compound	symmetry	system	theory	remark	result	experiment
hexagonal chromium disilicide	-	at a pressure of 4.5 GPa	PET-OMat-S+D3(BJ) (machine-learned potential)	without LO-TO splitting	highest Γ-point phonon frequency 505 cm-1	CrSi2 (P6222): highest zone-centre phonon = 456 cm⁻¹ (the highest Raman-active mode, at 295 K, by Raman spectroscopy, on a single crystal)
ordered In0.5Al0.5P	P3m1	-	PET-MAD-S 1.6 (machine-learned potential)	-	arithmetic mean of the Voigt and Reuss shear moduli 36.57 GPa; polycrystalline Young's modulus (Hill) 93.84 GPa; elastic constant C11 124.3 GPa; elastic constant C12 53.31 GPa; elastic constant C13 35.22 GPa; elastic constant C33 153.2 GPa	-
3C-carborundum	-	-	CHGNet 0.3.0 (machine-learned potential)	-	cell volume per atom 10.5 Å³/atom	volume = 10.35 Å³/atom (diffraction)
Ag3CuCl2Br2	R-3m	-	PBE0	-	calculated band gap 2.43 eV	-
ordered Hf0.75Zr0.25O2	P-4m2	ε_biax = -2.4% in the (001) plane	MS2	-	me* 1.04 m₀	-
VTe2 (vanadium(IV) telluride)	-	two-dimensional structure, in-plane uniaxial ε = +0.75%, ⊥ shortest lattice translation	PBE	-	mean nearest-neighbour distance 2.708 Å; thickness t measured between outermost atomic centres 3.456 Å; min. Te–1NN distance 2.708 Å; longest Te–X distance (X = first-shell neighbor) 2.714 Å; in-plane lateral strain -0.160 %	-
MoSi3C4	P3m1	-	MS2	-	calculated band gap 0.00 eV	-
Ca3Hf3Al2C2	P-4m2	-	PBE	-	cell volume per atom 20.6 Å³/atom	-
ordered Hf0.5Ti0.5SiO4	I-4m2	ε_biax = +1.2% in the (001) plane	HSEsol	-	calculated lowest direct band-gap energy E_dir 4.080 eV	-
ordered Sn0.5Ge0.5S2	-	two-dimensional structure	r2SCAN	doubtful: it includes the strain energy of another functional's geometry	heat of formation -0.35 eV atom⁻¹	-
ScInO3	R3c	-	r2SCAN	-	me* 0.40 m₀	-
PdNi	R-3m	ε_biax = -0.75% in the (0001) plane	SevenNet-0 (machine-learned potential)	-	energy difference ΔE with respect to the unstrained lattice 1.314 meV atom⁻¹; average in-plane normal stress (+ tensile, − compressive) -2.141 GPa	-
Ta2O5	Pmm2	-2% biaxial strain in the (001) plane	PBE0@PBE	-	calculated band gap 4.59 eV	unstrained Ta2O5 (Amm2): band gap = 4.0 eV (powder, diffuse reflectance)
Sb2GaN3	Cm	-	PBEsol	-	me* 0.84 m₀	-
CuO2 (copper dioxide)	Fd-3m	-	PBE	-	cell volume per atom 11.8 Å³/atom	CuO2 (Fmmm): volume = 18.93 Å³/atom (diffraction)
ordered Mo0.2W0.8Ge0.6Si1.4	Cm	-	PET-OMat-S (machine-learned potential)	-	bulk elastic modulus 197 GPa	-
LaLuO3 (lanthanum lutetium oxide)	P3m1	[11-20] axis strained uniaxially by +0.75%	HSE06@PBE	doubtful: the k-points may have missed a band edge, or a crossing of bands	calculated lowest direct band-gap energy E_dir 6.405 eV	unstrained LaLuO3 (perovskite, Pnma): optical gap = 5.6 eV
HfMoN2	P-3m1	-	PBEsol	-	mean carrier speed at the Fermi energy 3.837 10⁵ m/s	-
W3Re	P2/m	+2% biaxial strain in the (001) plane, other dimensions held	PBEsol	-	DOS near EF (about ±0.2 eV) 0.742 states/eV per atom; mean carrier speed at the Fermi energy 5.833 10⁵ m/s; energy difference ΔE with respect to the unstrained lattice 27.51 meV atom⁻¹; average in-plane normal stress (+ tensile, − compressive) 14.01 GPa	-
Ga2NP	P3m1	-	r2SCAN	-	heat of formation -0.29 eV atom⁻¹	-
TiNb4VN6	Pmm2	-	BLYP	doubtful: it includes the strain energy of another functional's geometry	heat of formation -1.01 eV atom⁻¹	-
CdHg2	P6/mmm	-	PBEsol	-	density 12.46 g/cm³; mean nearest-neighbour distance 2.976 Å; cell length a 5.148 Å; lattice parameter c 2.984 Å; ⟨dNN⟩ (Cd site, 14-fold coordination) 3.277 Å	-
CdAu2Sn	F-43m	-	PBE	-	cell volume per atom 21.3 Å³/atom	-
Zr3CN2	C2/m	-	r2SCAN	-	heat of formation -1.70 eV atom⁻¹	-
ScCoH2	Pmmm	-	PBE	-	DOS near EF (about ±0.2 eV) 0.560 states/eV per atom; mean carrier speed at the Fermi energy 3.051 10⁵ m/s; degree of spin polarisation around EF 3.77 %; largest local magnetic moment (spin contribution) 0.279 μ_B	-
Fe2Si5	P4/mmm	-	PBEsol	-	calculated band gap 0.00 eV	-
Ge2SiC	R3m	at a pressure of 4 GPa	LDA	-	cell volume per atom 14.6 Å³/atom	-
VPtSe4	P2/m	-	LDA	-	DOS near EF (about ±0.2 eV) 0.535 states/eV per atom; degree of spin polarisation around EF 59.52 %; largest local magnetic moment (spin contribution) 1.172 μ_B	-
ordered Ge0.75Sn0.25Se0.875Te0.125	Pm	ε_biax = +1.5% in the (001) plane	PBEsol	-	energy difference ΔE with respect to the unstrained lattice 3.158 meV atom⁻¹; average in-plane normal stress (+ tensile, − compressive) 1.484 GPa	-
TaMnSi	P-62m	-	PBE	-	DOS near EF (about ±0.2 eV) 0.569 states/eV per atom; degree of spin polarisation around EF 41.68 %; largest local magnetic moment (spin contribution) 0.645 μ_B	-
NiCuAl3	I4mm	-	PET-OMat-S (machine-learned potential)	without LO-TO splitting	highest Γ-point phonon frequency 289 cm-1	-
ordered W0.5Mo0.5STe	-	two-dimensional structure	PBEsol	-	lowest q = 0 optical phonon frequency ν_opt (minus sign if imaginary) 98.63 cm-1	-